First-principles data

crystal & symmetry & case & theory & remark & result & observed \\
\hline
indium gallium aluminum phosphide InGa2Al3P6 & P-4m2 & - & sX-LDA & - & calculated bandgap energy 1.85 eV & - \\
TaNb2W2Mo & Cmmm & - & r2SCAN & - & density of states N(E) averaged over approximately E_F ± 0.2 eV 0.693 states/eV per atom; direction-averaged Drude plasma frequency 7.466 eV; ρ_0λ averaged over transport directions 7.063 10⁻¹⁶ Ω m² & - \\
In5AlN5As & P3m1 & - & r2SCAN & - & crystallographic density D_x 6.303 g/cc; average nearest-neighbor distance 2.131 Å; lattice parameter a 3.537 Å; lattice parameter c 18.14 Å; avg. NN distance at the N site (4 neighbors) 2.142 Å & - \\
CaC2N2SeS & P-1 & - & MACE-MPA-0+D3(BJ) (machine-learned potential) & doubtful: the cell and its end members may not have kept one structure & ΔE_mix vs. C2/c CaC2N2S2 and C2/c CaC2N2Se2 4.763 meV per atom & - \\
copper bismuth vanadium oxide CuBi2VO6 & C2/m & - & r2SCAN & doubtful: a missing or small moment may come from starting with too little spin, or none & volume 12.4 Å³ per atom & - \\
TiMoGe2Si2 & Amm2 & - & SevenNet-l3i5 (machine-learned potential) & - & volume 14.8 Å³ per atom & - \\
AgCd2AlTe4 & I-42m & at 6 GPa & r2SCAN & - & lattice parameter a 6.253 Å; lattice parameter c 12.11 Å; crystallographic density D_x 6.104 g/cc; average nearest-neighbor distance 2.619 Å; minimum distance from Te to its nearest neighbors 2.557 Å; distance from tellurium to the furthest atom in its first coordination sphere 2.733 Å & - \\
Nb-Fe compound NbFe2 & I4/mmm & - & PET-OMat-S (machine-learned potential) & - & E_form -0.01 eV/atom & NbFe2 (C14 Laves (MgZn2 type), P63/mmc): formation enthalpy = -40.8 kJ/mol, or -0.141 eV/atom (drop solution calorimetry) \\